* BaPt5 (space group P6/mmm): HSE net spin moment 0.00 μ_B/atom
* Pd7Au4Hg (space group P-1), (001) surface: RPBE work function φ 5.08 eV
* Sn16SeS31 (space group R3m), (21-31) surface: r²SCAN γ_surf 0.41 J/m²
* InGa7N8 (space group Cm): the study of doping limits (r2SCAN, against HSE06's band edges) EC − EF at the n-type doping limit -1.16 eV, EF − EV at the p-type doping limit -0.01 eV
* BiSc3S6 (space group P21/m), neutral S vacancy: r²SCAN change in total supercell magnetisation on introducing a vacancy 0.00 Bohr magnetons
* LiAlTe2 (space group I-42d), (110) surface: r2SCAN+rVV10 electron affinity (semilocal DFT) 3.32 eV, ionisation energy I at the semilocal level 5.86 eV
* marcasite-type ruthenium dinitride, isolated Zn solute atom: r²SCAN solution energy of Zn relative to its pure element 0.23 eV, dissolution energy of zinc at saturation 0.47 eV, Zn solute misfit volume ΔV 1.5 Å³
* A15 Ta3Sb: r2SCAN+rVV10 net spin moment 0.00 μ_B/atom
* Ca5Al2Bi6 (space group Pbam): r²SCAN net spin moment 0.00 μ_B/atom
* Sc3GaO6 (space group R-3), spin-restricted: r²SCAN atomic volume 11.4 Å³/atom
* V7Al45 (20-1) surface (space group C2/m): r²SCAN DFT-r2SCAN adsorption energy of atomic hydrogen -0.58 eV, DFT-r2SCAN adsorption energy of atomic chlorine -2.04 eV, r2SCAN adsorption energy of H relative to that of Cl 1.46 eV
* Mg16HfTi7O32 (10-1) surface (space group C2): r²SCAN γ_surf 2.05 J/m²
* bismuth niobate (space group P-1): r²SCAN atomic volume 13.8 Å³/atom; vs experimental value: volume 13.55 Å³/atom (diffraction)
* scheelite-type samarium vanadate: HSE (remark: 4f levels left out) calculated VBM–CBM gap 4.62 eV
* YNi6Si4 (20-21) surface (space group P-6m2): RPBE ΔE_N (RPBE) -0.27 eV
* PbZrO4 (space group P21): HSE calculated VBM–CBM gap 2.71 eV
* Ba2SrWO6 (space group C2/m): r²SCAN mean sound velocity (Debye average) 2.61 km/s, highest acoustic velocity v_max over all propagation directions 5.56 km/s, min. single-crystal sound speed (all directions) 1.57 km/s, longitudinal acoustic impedance of the polycrystalline aggregate 33.3 MRayl, Cahill's glass limit of the phonon thermal conductivity at 300 K 0.78 W m-1 K-1
* Ga8Te12Se3 (space group C2/c): r2SCAN+rVV10 atomic volume 29.4 Å³/atom
* Zr15RuSi16 (space group C2), isolated Ru solute atom: r²SCAN (remark: with the Ru on Si) dopant heat of solution ΔH_sol 0.25 eV, dopant solution energy at the solubility limit 1.25 eV, impurity relaxation volume Ω_rel 6.2 Å³, solute-vacancy binding energy -0.28 eV
* ScZr2Si2 (210) surface (space group P4/mbm): r2SCAN+rVV10 γ_surf 2.19 J/m²
* Ba4Ir3O10 (space group Cmce): r²SCAN particle elongation (Gibbs–Wulff construction) 1.02, particle flatness (Wulff model) 1.233, percentage of total facet area from the dominant form in the equilibrium morphology 38 %, weighted surface energy of the Wulff shape 0.87 J/m², energy of formation of a 5 nm nanocrystal -1.866 eV atom⁻¹, sphericity of the equilibrium crystal shape 0.93
* Zr2Ti3Si4 (100) surface (space group P21/c): r²SCAN DFT-r2SCAN adsorption energy of atomic hydrogen -0.85 eV
* BaMg2O3 (010) surface (space group Cmc21): r²SCAN E_vac − E_VBM 4.28 eV
* Bi5S7 (space group C2/m): r2SCAN+rVV10 shear modulus of elasticity 15 GPa, modulus of elasticity in tension 40 GPa
* Zr3GeTe3 (space group I4132): r2SCAN+rVV10 ΔHf -1.05 eV atom⁻¹
* GdRu4Sn4Sb2 (112) surface (space group I-42m): r²SCAN DFT-r2SCAN adsorption energy of atomic hydrogen -0.96 eV, DFT-r2SCAN adsorption energy of atomic oxygen -0.90 eV, r2SCAN adsorption energy of H relative to that of O -0.05 eV
* Pb (space group Fm-3m): r²SCAN shear modulus of elasticity 11 GPa, modulus of elasticity in tension 29 GPa; vs experimental value: shear modulus 5.59 GPa (293 K, typical value), Young's modulus 16 GPa (fcc, 298 K)
* CoRu2B2 (211) surface (space group P4/mbm): r²SCAN work function φ 4.82 eV
* BaCuScSe3 (130) surface (space group Cmcm): r2SCAN+rVV10 E_vac − E_VBM 4.14 eV
* inverse spinel magnesium indium oxide (space group Imma): the study of doping limits (r2SCAN, against HSE06's band edges) EC − EF at the n-type doping limit -0.69 eV, EF − EV at the p-type doping limit 2.04 eV
* Ba3InN (space group C2/m): r²SCAN maximum on-site magnetic moment 0.55 Bohr magnetons, net magnetization 0.00 T, abs((N_↑ − N_↓)/(N_↑ + N_↓)) at EF 0.00 %, energy by which FM order is favored over the best competing order -50 meV per magnetic atom
* Hf2ZrN (space group C2/c): r²SCAN compression modulus 153 GPa